NdRh6Ge4 (P-6m2): calculated and measured properties

Lattice constant c. In the lab it is 3.837 Å (single crystal, single-crystal X-ray diffraction). Calculations give 3.864 Å with r²SCAN.

Lattice constant a. Measurements give 7.144 Å (single crystal, single-crystal X-ray diffraction). Calculations give 7.164 Å with r²SCAN.